Calculated properties

| Compound | Symmetry | System | Theory | Remark | Result | measured |
|---|---|---|---|---|---|---|
| Co3Pt2Si10 | I4/mmm, tetragonal | same cell size and shape as Co3Ni2Si10 | PBEsol | - | DOS near E_F (about ±0.4 eV) 0.208 states/eV per atom | - |
| WMo5N6 | C2/m, monoclinic | uniaxial strain ε = +3% along [001] | PBE | - | DOS near E_F (about ±0.4 eV) 0.490 states/eV per atom | - |
| Mg5HgO6 | Cmmm, orthorhombic | - | PBEsol | - | DOS near E_F (about ±0.4 eV) 0.024 states/eV per atom | - |
| Si2CGe | P3m1, trigonal | ε_biax = -1.5% in the (0001) plane | PBE | - | DOS near E_F (about ±0.4 eV) 0.210 states/eV per atom; average in-plane normal stress (+ tensile, − compressive) -3.505 GPa | - |
| InGaNAs | Pm, monoclinic | - | PBEsol | - | DOS near E_F (about ±0.4 eV) 0.114 states/eV per atom | - |
| WMo2VSeO7 | Cm | - | LDA | - | DOS near E_F (about ±0.4 eV) 0.181 states/eV per atom | - |
| HfTa5N6 | P-6m2, hexagonal | - | r2SCAN | - | DOS near E_F (about ±0.4 eV) 0.192 states/eV per atom | - |
| NbSeS | P-6m2, hexagonal | - | LDA | doubtful | DOS near E_F (about ±0.4 eV) 0.705 states/eV per atom | - |
| copper thiophosphate | Pm, monoclinic | - | PBE | - | DOS near E_F (about ±0.4 eV) 0.374 states/eV per atom | - |
| WO2 | P21/c | - | r2SCAN | - | DOS near E_F (about ±0.4 eV) 0.143 states/eV per atom | - |
| ordered NbSTe0.5Se0.5 | R3m, rhombohedral | - | LDA | - | DOS near E_F (about ±0.4 eV) 0.753 states/eV per atom | - |
| manganese diboride | P6/mmm, hexagonal | - | PBEsol | - | DOS near E_F (about ±0.4 eV) 0.271 states/eV per atom; maximum atom-resolved spin moment 2.133 Bohr magnetons | ordered moment = 2.6 μB (powder, for Mn, neutron diffraction) |
| Nb3Al3C5 | P63/mmc | - | PBE | - | DOS near E_F (about ±0.4 eV) 0.303 states/eV per atom | - |
| Chevrel-phase Mo6InSe8 | R-3 | -1% biaxial strain in the (0001) plane | GFN1-xTB (tight binding) | - | DOS near E_F (about ±0.4 eV) 0.728 states/eV per atom; elastic strain energy 1.113 meV per atom; average in-plane normal stress (+ tensile, − compressive) -1.395 GPa | - |
| Ti2W2AlC3 | P3m1 | +2% uniaxial strain along [0001] | WC | - | DOS near E_F (about ±0.4 eV) 0.297 states/eV per atom | - |
| cobalt | Fm-3m, cubic | - | PBE | doubtful | DOS near E_F (about ±0.4 eV) 2.286 states/eV per atom; highest Gamma-point phonon wavenumber of the calculated cell 285.8 cm⁻¹ | - |
| Sr2NiTeO6 | P4/mcc, tetragonal | - | r2SCAN | not the ground state | DOS near E_F (about ±0.4 eV) 0.127 states/eV per atom; spin polarisation in the vicinity of the Fermi level -37.93 %; maximum atom-resolved spin moment 1.591 Bohr magnetons | - |
| MoTeO6 | Pmn21 | -1.5% biaxial strain in the (010) plane | rev-vdW-DF2 | doubtful | DOS near E_F (about ±0.4 eV) 0.163 states/eV per atom | - |
| TiMo2NbS8 | P3m1, trigonal | uniaxial strain ε = -3% along [1-100] | PBE+D3(BJ) | - | DOS near E_F (about ±0.4 eV) 0.289 states/eV per atom; elastic strain energy 9.475 meV per atom; uniaxial stress (+ tensile, − compressive) -5.522 GPa | - |
| TaNb2C3 | Cm | - | PBEsol | - | DOS near E_F (about ±0.4 eV) 0.433 states/eV per atom; energy relative to the C2/m ordering with 44% unlike pairs -0.125 meV per atom | - |
| ordered Zr0.5Ti0.5TaIr2Si2 | Pm, monoclinic | - | r²SCAN+rVV10 | - | DOS near E_F (about ±0.4 eV) 0.465 states/eV per atom | - |
| ordered Zr0.25Ti0.75Si2 | Amm2, orthorhombic | uniaxial strain ε = +1.5% along [100] | PBEsol | doubtful: the average over energy may be far from the value at the Fermi level itself, and can even change the other way | DOS near E_F (about ±0.4 eV) 0.284 states/eV per atom | - |
| Ag9InBi2 | P-6m2, hexagonal | - | PBE | - | DOS near E_F (about ±0.4 eV) 0.323 states/eV per atom | - |
| Sn4S4Se3Te | P3m1 | +1% uniaxial strain along [11-20] | LDA | - | DOS near E_F (about ±0.4 eV) 0.171 states/eV per atom | - |
| Pt4PdNi3Si8 | Pm | -1.6% biaxial strain in the (001) plane | LDA | - | DOS near E_F (about ±0.4 eV) 0.266 states/eV per atom; elastic strain energy 6.779 meV per atom; average in-plane normal stress (+ tensile, − compressive) -4.870 GPa | - |
| InAl5N3As3 | P3m1, trigonal | - | PBE | - | DOS near E_F (about ±0.4 eV) 0.188 states/eV per atom | - |
| ordered TiS0.5Se0.75Te0.75 | P3m1, trigonal | - | PBE+D3(BJ) | - | DOS near E_F (about ±0.4 eV) 0.437 states/eV per atom | - |
| TiVW2N2 | C2221, orthorhombic | - | LDA | - | DOS near E_F (about ±0.4 eV) 0.434 states/eV per atom | - |
| alpha-pentatantalum trisilicide | I4/mcm, tetragonal | ε_biax = +1% in the (110) plane | WC | - | DOS near E_F (about ±0.4 eV) 0.374 states/eV per atom | - |
| WHf2SiO8 | P3m1, trigonal | at 8 GPa | r2SCAN | - | DOS near E_F (about ±0.4 eV) 0.351 states/eV per atom | - |
| Ti3AlB2 | P63/mmc, hexagonal | same cell size and shape as Ti3AlC2 | r2SCAN | - | DOS near E_F (about ±0.4 eV) 0.579 states/eV per atom | - |
| HgGaAl4Se8 | F-43m, cubic | - | LDA | - | DOS near E_F (about ±0.4 eV) 0.141 states/eV per atom | - |